Simulation summary

| Compound | Space group | Case | lab value | Functional | Remark | Result |
|---|---|---|---|---|---|---|
| LaPd2Au | P4/mmm | - | - | hybrid DFT (HSE06) | - | density of states within about 0.2 eV of the Fermi energy 0.193 states/eV per atom; average Fermi velocity 7.142 10⁵ m/s; shear modulus (VRH average) 23.50 GPa; Young's modulus (Voigt–Reuss–Hill average) 65.70 GPa; elastic stiffness coefficient c<sub>11</sub> 147.2 GPa; elastic stiffness coefficient c<sub>12</sub> 102.0 GPa |
| Ca2Co2O5 | Ima2 | - | Ca2Co2O5 (Pbcm): volume = 12.01 Å³/atom (300 K, diffraction) | PET-OMat-S (machine-learned potential) | not the ground state | volume per atom 12.3 Å³/atom |
| Ba3Sr4O7 | Immm | - | - | hybrid DFT (HSE06) | - | computed band-gap energy 3.85 eV |
| hafnium ruthenium cobalt phosphide (HfRuCoP<sub>2</sub>) | I-4m2 | - | - | AM05 | - | density of states within about 0.2 eV of the Fermi energy 0.435 states/eV per atom |
| lithium sodium oxide (LiNaO) | P4/nmm | - | - | DD-RSH-CAM | - | computed direct band gap 5.117 eV |
| Zn<sub>3</sub>MgS<sub>2</sub>Te<sub>2</sub> | C2 | -1.6% [100] uniaxial strain | - | DFT-PBEsol | - | lowest zone-centre optic mode frequency (negative when imaginary) 63.96 cm^-1 |
| cesium gold copper arsenide (Cs<sub>4</sub>AuCuAs<sub>2</sub>) | C2/m | - | - | PBEsol+D3(BJ) | - | volume per atom 30.5 Å³/atom |
| cadmium mercury zinc sulfide (CdHgZn<sub>4</sub>S<sub>6</sub>) | P3m1 | - | - | TPSS | - | computed band-gap energy 0.96 eV |